Computed values

Crystal & Symmetry & Case & Functional & Average volume per atom [Å3/atom] & lab value \\
\hline
Bi2Ti4O11 & C2/m & +1% biaxial strain in the (001) plane & PBEsol & 12 & unstrained Bi2Ti4O11 (C2/m): volume 12.24 Å³/atom (diffraction) \\
V₂W₃CN₄ & P3m1, No. 156 & - & r2SCAN & 10 & - \\
Rb₄KAgTe₂H₂ & I4/mmm, No. 139 & - & LDA & 29 & - \\
RhPdZnAl & P4mm & - & PBEsol & 13 & - \\
MgLaAu₂Zn₂ & P3̄m1, No. 164 & - & vdW-DF-C09 & 20 & - \\
PtCo2Al & I-4m2 & - & AM05 & 12 & - \\
Sr₂PoS & P4/mmm, No. 123 & - & rSCAN & 34 & - \\
Ti₄PtLi & P4/mmm, No. 123 & - & rev-vdW-DF2 & 17 & - \\